| Compound | Symmetry | Case | Functional | Remark | Result | observed |
|---|---|---|---|---|---|---|
| Fe₃Mn₂ | #67 | (041) slab | DFT (r2SCAN) | - | γ_surf 2.0 J/m^2 | - |
| CoNSr | #139 | - | DFT (r2SCAN) | - | net magnetic moment μ 0.0 Bohr magnetons per atom | - |
| FeMn | #59 | (100) slab | DFT (r2SCAN) | - | E_vac − E_F 3.6 eV | - |
| MoO₄Sr₂ | #64 | - | r2SCAN+U | - | rigidity modulus 54 GPa; elastic modulus 143 GPa | - |
| V5Si3 | I4/mcm | - | hybrid DFT (HSE06) | - | theoretical VBM–CBM gap 0.0 eV | band gap 0 eV (metallic, no gap) |
| NbS₅W | #6 | - | r2SCAN+rVV10 | - | density 5.16 g cm⁻³; energy relative to competing phases 30 meV/atom; E_coh 5.28 eV per atom; electronic density of states at the Fermi level N(E_F) 0.06 per eV per atom | - |
| BFe₆Si₂ | #189 | - | DFT (r2SCAN) | - | rigidity modulus 105 GPa; elastic modulus 270 GPa | - |
| Cu₂Eu₃Se₄ | #166 | - | DFT (r2SCAN) | - | enthalpy of formation -1.6 eV per atom | - |
| Ta2CoZn | C2/m | no spin | DFT (r2SCAN) | - | density 13.87 g cm⁻³; E_coh 5.60 eV per atom; electronic density of states at the Fermi level N(E_F) 0.91 per eV per atom | - |
| Y2ZnNiSe5 | R3m | - | r2SCAN+rVV10 | - | net magnetic moment μ 0.0 Bohr magnetons per atom | - |
| STeZn₂ | #92 | - | r2SCAN+rVV10 | - | theoretical VBM–CBM gap 2.3 eV | ZnS0.5Te0.5 (alloy): band gap 2.36 eV |
| N₅W₃ | #63 | - | DFT (r2SCAN) | - | maximum local magnetic moment 0.44 μB; spontaneous magnetization 0.00 T; magnitude of the spin polarisation of the Fermi-level density of states 0.00 %; magnetic energy difference ΔE = E_other − E_FM (lowest-energy other order) -11 meV per magnetic atom | - |
| FeInMo₂Ni₂O₈ | #51 | - | r2SCAN+U | - | theoretical minimum vertical gap between the valence and conduction bands 1.78 eV | - |
| YTaF8 | P-1 | - | r2SCAN+rVV10 | - | theoretical minimum vertical gap between the valence and conduction bands 5.93 eV | - |
| TaWC2 | R-3m | - | DFT (r2SCAN) | - | rigidity modulus 215.4 GPa; elastic modulus 539 GPa | - |
| Ga₂O₆SiZn | #57 | - | DFT (r2SCAN) | - | net magnetic moment μ 0.0 Bohr magnetons per atom | - |
| MoO₅W | #14 | - | r2SCAN+rVV10 | - | enthalpy of formation -2.2 eV per atom | - |
| CdMgSi | #191 | - | DFT (r2SCAN) | - | enthalpy of formation 0.2 eV per atom | - |
| calcite-type aluminum orthoborate | - | - | DFT (r2SCAN) | - | enthalpy of formation -3.0 eV per atom | - |
| Au₄BiCs₄In | #82 | - | HSEsol | - | theoretical minimum vertical gap between the valence and conduction bands 0.62 eV; theoretical fundamental gap including spin–orbit effects 0.10 eV; density 6.96 g cm⁻³; energy relative to competing phases 137 meV/atom | - |
| CPt₃ | #12 | - | DFT (r2SCAN) | the magnetic order is undecided | maximum local magnetic moment 0.07 μB; spontaneous magnetization 0.03 T; magnitude of the spin polarisation of the Fermi-level density of states 3 %; magnetic energy difference ΔE = E_other − E_FM (lowest-energy other order) 0.0 meV per magnetic atom | - |
| GeOS₄V₃ | #2 | - | r2SCAN+rVV10 | - | V/N 17 Å3/atom | - |
| V3BO6 | Pnma | - | r2SCAN+U | - | rigidity modulus 102 GPa; elastic modulus 262 GPa | - |
| lanthanum monofluoride | #164 | - | DFT (r2SCAN) | - | net magnetic moment μ 0.0 Bohr magnetons per atom | - |
| rutile manganese(II) fluoride | #136 | - | r2SCAN+U fit to orders, Monte Carlo | - | Néel temperature from energy mapping 59 K | Néel temperature 67 K |
| OZr₃ | #167 | (101̄0) slab | DFT (r2SCAN) | - | γ_surf 1.9 J/m^2 | - |
| NaSbSr | #194 | - | r2SCAN+rVV10 | - | net magnetic moment μ 0.0 Bohr magnetons per atom | - |
| LaMoN₃ | #8 | - | hybrid DFT (HSE06) | - | theoretical minimum vertical gap between the valence and conduction bands 1.83 eV | - |
| As₂TiV | #164 | (011̄2) slab | DFT (r2SCAN) | - | E_vac − E_F 4.4 eV | - |
| ZnPdGa2Te5 | P1 | - | r2SCAN+rVV10 | - | enthalpy of formation -0.4 eV per atom | - |
| GeSiN2S | C2 | - | r2SCAN+rVV10 | - | V/N 15 Å3/atom | - |
| SrZnS2 | Pnma | - | DFT (r2SCAN) | - | V/N 23 Å3/atom | - |